Calculated properties

| compound | space group | case | method | remark | result | expt. |
|---|---|---|---|---|---|---|
| SbPO4 | Cmcm | - | B1WC | - | computed band gap Eg 4.97 eV | - |
| Sc3GaO6 | R-3 | - | r²SCAN | - | max. Γ phonon freq. (computed cell) 693.3 cm-1 | - |
| SrNi3Si2 | P6/mmm | - | PBEsol | - | in-plane ρλ product 11.89 10⁻¹⁶ Ω m²; ρλ along the c-axis 7.093 10⁻¹⁶ Ω m²; Hill-averaged Poisson ratio 0.289; polycrystalline longitudinal elastic wave velocity vl 5.918 km/s; transverse wave speed cT in a polycrystalline solid 3.224 km/s; θD^el 439.4 K | - |
| MgSc3Co2 | P4/mmm | - | r²SCAN | without LO-TO splitting | ω_max(Γ) 289 cm-1 | - |
| MoB3 | R-3m | - | MACE-MPA-0 (machine-learned potential) | - | ΔEf -0.25 eV per atom | - |
| Ga5AsSb4 | I-4m2 | - | PBEsol | - | ΔEf -0.14 eV per atom | - |
| Fr2TlInBr6 | Fm-3m | - | HLE16 | - | electron band mass 0.44 m₀ | - |
| Zr2NiSi | P2_1/m | - | N12 | - | cell volume per atom 17.0 Å^3/atom | - |
| Cr4N | Cmmm | at 5 gigapascals | PBEsol | - | cell volume per atom 10.0 Å^3/atom | - |
| AgNi2AlO4 | I-42m | +2.4% biaxial strain parallel to (110) | r2SCAN+rVV10 | - | cell volume per atom 11.6 Å^3/atom | - |
| Cd2CuInS4 | I-42m | - | PBEsol | - | c33 87.51 GPa; c44 31.27 GPa; Hill-averaged Poisson ratio 0.356; polycrystalline longitudinal elastic wave velocity vl 4.461 km/s; transverse wave speed cT in a polycrystalline solid 2.108 km/s; θD^el 249.6 K | - |
| Gd3RbTl2S6 | C2/m | - | PBEsol | - | lowest optical-branch frequency at the BZ center (negative for an imaginary mode) 24.26 cm-1 | - |
| AlB2-type ScB2 | - | - | LDA | - | cell volume per atom 9.6 Å^3/atom | volume 10.08 Å³/atom (diffraction) |
| Cd3ZnSe2Te2 | R3m | - | r2SCAN+SOC | - | ΔEf -0.64 eV per atom | - |
| Pb2MgS3 | P-3m1 | - | mBEEF | - | ΔEf -0.84 eV per atom | - |
| Al5P3Sb2 | R3m | - | MS0 | - | ΔEf -0.50 eV per atom | - |